| formula | symmetry | case | method | remark | result | measured |
|---|---|---|---|---|---|---|
| WMoS2Te2 | No. 8 | - | r2SCAN+D3(BJ) | - | volume 22.2 Å³/atom | - |
| Ge2SiN4 | No. 9 | -1% isotropic strain within the (001) plane | PBEsol | doubtful | harmonic mean of the directional hole effective masses 1.348 m₀; strain energy 3.411 meV/atom | - |
| Ta2NbN3 | Pmm2 | - | PET-OMat-S (machine-learned potential) | - | bulk modulus K 300 GPa | - |
| Zr2CSi | Pmmn | at 3 GPa | LDA | - | density of electronic states g(E) within roughly 0.2 eV on either side of the Fermi level 0.266 states/eV per atom | - |
| TaMoSe2Te2 | No. 187 | - | PBE+D3(BJ) | - | theoretical density 8.529 g/cm^3; ⟨dNN⟩ 2.668 Å; cell parameter a 3.407 Å; lattice constant c 13.37 Å; ⟨dNN⟩ (Ta site, 6-fold coordination) 2.780 Å | - |
| Ge2Si | No. 119 | -1% isotropic strain within the (001) plane | LDA | - | strain energy 2.066 meV/atom; average in-plane stress (tensile positive) -1.517 GPa | - |
| TaNO | C2/m | -1.6% biaxial strain in the (001) plane | r2SCAN | doubtful | CBM effective mass 0.81 m₀ | - |
| B4 magnesium oxide | - | - | HSE06@PBE | - | calculated band gap 5.07 eV | MgO (phase not stated): band gap = 7.8 eV (bulk value, approximate) |
| ScNbO4 | Cmmm | +1.5% uniaxial strain along [100] | PBE | without LO-TO splitting | highest Γ-point phonon frequency 754 cm^-1 | - |
| ZrTiSe4 | P21/m | - | PBEsol | - | E_form -1.15 eV/atom | - |
| CaFe2Ga3 | No. 63 | - | PBE | - | volume 17.1 Å³/atom | - |
| MoS2 (molybdenum disulfide) | - | two-dimensional structure, in-plane εxx = εyy = +2.4% | r2SCAN | without LO-TO splitting | highest Γ-point phonon frequency 458 cm^-1 | - |
| InAlP2 | P-4m2 | +1.6% biaxial strain in the (001) plane, other dimensions held | PBE | - | lowest zone-center optical phonon frequency (negative if imaginary) 105.2 cm^-1 | - |
| InAlTe3 | R-3 | - | PET-OMAD-S (machine-learned potential) | - | E_form -0.27 eV/atom | - |
| Si5C3Ge2 | Imm2 | +3% biaxial strain in the (001) plane | r2SCAN | - | volume 14.4 Å³/atom | - |
| antifluorite sodium selenide | - | +1% uniaxial deformation along [001] | PBEsol | - | strain energy 0.279 meV/atom; uniaxial stress σ (positive in tension) 0.388 GPa | - |
| NaLiNb2O6 | No. 146 | +1.5% isotropic strain within the (0001) plane | PBE | - | strain energy 2.580 meV/atom; average in-plane stress (tensile positive) 2.611 GPa | - |
| B82 Ni2In | - | - | MS2 | - | density of electronic states g(E) within roughly 0.2 eV on either side of the Fermi level 0.684 states/eV per atom | - |
| ScAlO3 (scandium aluminate) | No. 161 | - | MACE-MPA-0 (machine-learned potential) | without LO-TO splitting | highest Γ-point phonon frequency 694 cm^-1 | - |
| HfTiO4 (hafnium titanate) | No. 4 | - | HSE06 | - | calculated band gap 4.03 eV | HfTiO4 (orthorhombic, Pbcn): optical gap = 3.42 eV (film, as deposited, indirect allowed transition, XPS Hf:Ti 0.48:0.52, optical absorption) |
| Hf2NbVSi4 | No. 47 | - | PBE | - | volume 16.0 Å³/atom | - |
| Ir (iridium) | No. 194 | - | GFN1-xTB (tight binding) | - | volume 15.3 Å³/atom | Ir (Fm-3m): volume = 14.15 Å³/atom (diffraction) |
| SiSn | No. 44 | - | GFN1-xTB (tight binding) | - | volume 27.1 Å³/atom | - |
| gamma-titanium aluminide | No. 123 | -1% uniaxial deformation along [100] | MACE-MPA-0 (machine-learned potential) | without LO-TO splitting | highest Γ-point phonon frequency 270 cm^-1 | - |
| CuPt-ordered InGaAs2 | No. 160 | - | PBE | - | theoretical density 5.200 g/cm^3; ⟨dNN⟩ 2.539 Å; cell parameter a 4.223 Å; lattice constant c 20.74 Å; closest interatomic contact involving gallium 2.485 Å | - |
| ThFe2 | No. 227 | external pressure of 12 GPa | r2SCAN | - | cell parameter a 7.231 Å; theoretical density 12.08 g/cm^3; ⟨dNN⟩ 2.704 Å; minimum distance from Fe to its nearest neighbors 2.557 Å; maximum first-shell bond length around iron 2.557 Å; (V − V0)/V0 -9.629 % | - |
| ScPb2TaO6 | No. 38 | -1% isotropic strain within the (001) plane | HSE03 | - | calculated direct band gap 3.749 eV | - |
| InVAs2I2 | Cm | - | SCAN | - | maximum local spin moment 1.183 Bohr magnetons | - |
| SnSi3O8 | No. 5 | - | LDA+U | - | harmonic mean of the directional hole effective masses 2.442 m₀ | - |
| Cs3ZnCl5 | I4/mcm | +3% uniaxial strain along [110] | PBE | - | CBM effective mass 0.43 m₀ | - |
| Mg3Ni3As4 | No. 215 | - | PW91 | doubtful | density of electronic states g(E) within roughly 0.2 eV on either side of the Fermi level 0.518 states/eV per atom | - |
| Cd2NF | No. 166 | uniaxial [0001] strain of +1.5%, laterally clamped | WC | - | density of electronic states g(E) within roughly 0.2 eV on either side of the Fermi level 0.167 states/eV per atom; average Fermi velocity 2.296 10⁵ m/s | - |